First-principles data

Task: estimate the r2SCAN+D3(BJ) result for AgSn (space group P3m1) (remark: doubtful).
Answer: density of states within about 0.2 eV of the Fermi level 0.324 states/eV per atom

Q: What does LDA give for Ta₃TiC₄ (space group Pmmm) ([010] axis strained uniaxially by -1.5%) (remark: doubtful: the k-mesh, or the interpolation on it, may be too coarse)?
A: The density of states within about 0.2 eV of the Fermi level is 0.316 states/eV per atom.

Task: estimate the optB88-vdW result for La₂MoSbSe₂ (space group P-4m2).
Answer: density of states within about 0.2 eV of the Fermi level 0.806 states/eV per atom

Task: estimate the r2SCAN result for Ti₂CrPt (space group Fm-3m) (remark: doubtful).
Answer: density of states within about 0.2 eV of the Fermi level 0.227 states/eV per atom

Q: What does r2SCAN give for In₂NAs (space group R3m)?
A: The density of states within about 0.2 eV of the Fermi level is 0.165 states/eV per atom and the mean Fermi velocity is 3.939 10⁵ m/s.

Task: estimate the PBEsol result for Cr₂Te₃ (space group R-3).
Answer: density of states within about 0.2 eV of the Fermi level 0.304 states/eV per atom, spin polarisation near the Fermi level 47.65 % and largest spin moment on one atom 2.628 μB
When Cr2Te3 (P-31c) is measured, the ordered moment is 2.78 μB (for Cr, the largest of three Cr sites, by neutron scattering, on a single crystal).

Q: What does LDA give for B8 FeO (space group P6₃/mmc)?
A: The density of states within about 0.2 eV of the Fermi level is 0.866 states/eV per atom, the mean Fermi velocity is 1.771 10⁵ m/s and the largest spin moment on one atom is 3.203 μB.
Measurements on FeO (Fm-3m) find an ordered moment of 4.03 μB (for Fe, for the composition Fe₀.₉₉O, at 8 K, by neutron diffraction, on a powder).

Q: What does PBEsol give for SiGa (space group I-4m2) (on the lattice of SiSn)?
A: The density of states within about 0.2 eV of the Fermi level is 0.538 states/eV per atom and the mean Fermi velocity is 9.775 10⁵ m/s.

Task: estimate the r2SCAN result for purple plague (AuAl₂).
Answer: density of states within about 0.2 eV of the Fermi level 0.293 states/eV per atom, mean Fermi velocity 11.24 10⁵ m/s, shear modulus (Hill average) 45.53 GPa, Young's modulus (Hill average) 121.2 GPa, elastic constant C11 162.1 GPa and elastic constant C12 98.24 GPa

Q: What does revPBE give for WReS₂Te₂ (space group P-6m2)?
A: The density of states within about 0.2 eV of the Fermi level is 0.401 states/eV per atom.

Q: What does r2SCAN give for Zn₃TlPAs₂ (space group P-6m2) ((0001) plane strained biaxially by +1%)?
A: The density of states within about 0.2 eV of the Fermi level is 0.511 states/eV per atom, the energy relative to the unstrained cell is 1.493 meV/atom and the mean in-plane stress, positive in tension is 0.869 GPa.

Task: estimate the optB88-vdW result for FeNiB (space group Fmmm) ((010) plane strained biaxially by -2%).
Answer: density of states within about 0.2 eV of the Fermi level 0.840 states/eV per atom, spin polarisation near the Fermi level -10.07 % and largest spin moment on one atom 1.632 μB

Task: estimate the r2SCAN result for Ti₂TaMoSi₄ (space group Pmm2) ((001) plane strained biaxially by +1.5%).
Answer: density of states within about 0.2 eV of the Fermi level 0.446 states/eV per atom, energy relative to the unstrained cell 6.450 meV/atom and mean in-plane stress, positive in tension 3.966 GPa

Q: What does r2SCAN give for W₂C (space group P-31m)?
A: The density of states within about 0.2 eV of the Fermi level is 0.547 states/eV per atom.

Q: What does LAK give for Ti₂MoN₃ (space group I4/mmm) (at a pressure of 16 GPa)?
A: The density of states within about 0.2 eV of the Fermi level is 0.481 states/eV per atom.

Task: estimate the PBE result for In₂AlSb₃ (space group P-3m1).
Answer: density of states within about 0.2 eV of the Fermi level 0.623 states/eV per atom